Computed values

La3RhAl3Sn2 [P-62m] by DFT (PBEsol) → volume 23.9 Å3/atom
AgAl2S4 [P-42m], (001)-plane biaxial strain: +1.5% by DFT (PBEsol) → density of electronic states g(E) within roughly 0.2 eV on either side of the Fermi level 0.614 states/eV per atom, ΔE vs. the undeformed cell 2.624 meV/atom, mean in-plane stress (negative in compression) 1.199 GPa
Zr3W2 [I4/mmm], -0.8% uniaxial strain parallel to [001] by r2SCAN meta-GGA → a 3.394 Å, cell length c 17.14 Å, density ρ 10.79 g/cc, nearest-neighbor distance averaged over all atoms 2.853 Å, shortest W nearest-neighbour distance 2.827 Å, longest W bond length in the first coordination shell 2.955 Å
TiVO4 [Cmmm] by PBEsol+DMFT → maximum dynamically screened moment of a d shell in the paramagnetic state 0.888 μ_B, max. d-shell μ_inst 1.545 μ_B, mass enhancement m*/m 3.107
LiTaS3 [Pnma], (010)-plane biaxial strain: +3% by PET-OMAD-S (machine-learned potential) (remark: doubtful: the cell's symmetry or starting geometry may have kept it from a lower structure) → ΔE vs. the undeformed cell 24.54 meV/atom, mean in-plane stress (negative in compression) -0.559 GPa
TaNbCo4 [P-3m1] by PET-OMat-S (machine-learned potential) → lowest zone-center optical phonon frequency (negative if imaginary) 45.00 cm⁻¹
Ga3Al2As4Sb [Cm], in the Ga3Al2P4Sb lattice by HSE06 hybrid DFT → calculated electronic band gap 1.52 eV
Ag [Im-3m], at 7.5 GPa by rSCAN → volume 16.4 Å3/atom [experiment: Ag (Fm-3m) at ambient pressure: volume 17.05 Å³/atom (293 K, diffraction)]
ZrAu4 [I4/m], (001) biaxial strain, ε∥ = +2%, ε⊥ = 0 by optB86b-vdW → density of electronic states g(E) within roughly 0.2 eV on either side of the Fermi level 0.390 states/eV per atom
Cu3BS4 [I-42m] by BEEF-vdW → ΔEf -0.34 eV atom⁻¹
GdCu2O4 [I41/a] by MACE-MPA-0 (machine-learned potential) (remark: without LO-TO splitting) → ω_max(Γ) 569 cm⁻¹
AgAuGa2Se4 [I-4] by SG4 → ΔEf -0.32 eV atom⁻¹
Li3Dy [Fm-3m] by rMS-RPBEl (remark: doubtful: the run may have ended in a false, metastable or unconverged electronic or spin state) → volume 26.5 Å3/atom
Pd2CuIn [P4/mmm] by PBEsol+DMFT → maximum dynamically screened moment of a d shell in the paramagnetic state 0.000 μ_B, max. d-shell μ_inst 0.652 μ_B, mass enhancement m*/m 1.011
Rb2GeClBr3 [Immm], in the Cs2GeClBr3 lattice by HSE06 hybrid DFT (remark: doubtful) → reflectivity at 589 nm 15.63 %, imaginary refractive index (589 nm) 0.004
Lu2NiIrAl4 [Amm2], (010)-plane biaxial strain: -1.5% by DFT (PBEsol) → density of electronic states g(E) within roughly 0.2 eV on either side of the Fermi level 0.552 states/eV per atom, ΔE vs. the undeformed cell 3.992 meV/atom, mean in-plane stress (negative in compression) -2.332 GPa
MnFe4Al3 [P4/mmm], -1% uniaxial strain along [001] by DFT-LDA (remark: doubtful) → volume 10.8 Å3/atom
YNaGe2S4 [P2/m] by LAK → calculated electronic band gap 1.49 eV
CaMgPb2P4 [I-42m] by MACE-MPA-0 (machine-learned potential) → volume 29.0 Å3/atom
TiGe [Cmmm], in the TiSi lattice by PBEsol+DMFT → maximum dynamically screened moment of a d shell in the paramagnetic state 0.088 μ_B, max. d-shell μ_inst 1.611 μ_B, mass enhancement m*/m 1.139
Ca2TeF2 [P-3m1] by r2SCAN meta-GGA (remark: without LO-TO splitting) → ω_max(Γ) 315 cm⁻¹
Ru6Rh6CuNi3 [Fmm2] by SevenNet-l3i5 (machine-learned potential) → lowest zone-center optical phonon frequency (negative if imaginary) 82.07 cm⁻¹
HfZn3Ga3 [R-3m], (0001) biaxial strain, ε∥ = -1.5%, ε⊥ = 0 by r2SCAN+SOC → density of electronic states g(E) within roughly 0.2 eV on either side of the Fermi level 0.243 states/eV per atom, ΔE vs. the undeformed cell 6.467 meV/atom, mean in-plane stress (negative in compression) -4.078 GPa
Au5Sn [P2/m] by SevenNet-l3i5 (machine-learned potential) (remark: doubtful: it relaxed to a cell whose proportions differ from the given one's by over 8%) → volume 19.3 Å3/atom [experiment: Au5Sn (R32): volume 17.88 Å³/atom (diffraction)]
BiSe2 [P-1], under 2 GPa by GAM → hole effective mass mh* harmonically averaged over directions 0.252 m_0
Mn3Al2Si [Cmmm] by HSE06 hybrid DFT → density of electronic states g(E) within roughly 0.2 eV on either side of the Fermi level 0.410 states/eV per atom, electron spin polarization in an energy window around EF -43.53 %, maximum site-projected spin moment 3.893 μ_B
Sr2Ca2Cr3O10 [I4/mmm] by PBE+U → volume 11.9 Å3/atom
ZnHfO3 [R3c] by DFT (PBEsol) → hole effective mass mh* harmonically averaged over directions 2.682 m_0, G_VRH 79.08 GPa, VRH Young's modulus 208.0 GPa, elastic modulus C11 312.6 GPa, elastic modulus C12 152.0 GPa
Ir2Co7Ni [P3m1], under 10 GPa by DFT (PBEsol) → relative volume change -3.660 %
Ir3Co4 [Immm], under 9 GPa by DFT (PBEsol) → a 2.585 Å, b 3.507 Å, cell length c 17.86 Å, density ρ 16.67 g/cc, nearest-neighbor distance averaged over all atoms 2.502 Å, shortest Co nearest-neighbour distance 2.481 Å
C2H8CaN2O4Te2 [P21/c], under 8 GPa by HLE16 (remark: doubtful) → conduction-band effective mass 3.01 m_0
Pd5Au [Cmmm] by EAM (force field) → G_VRH 43.19 GPa, VRH Young's modulus 120.2 GPa, ν_VRH 0.392, polycrystalline longitudinal sound velocity 4.260 km s⁻¹, S-wave velocity of the polycrystalline material 1.797 km s⁻¹, θD from elastic constants 244.8 K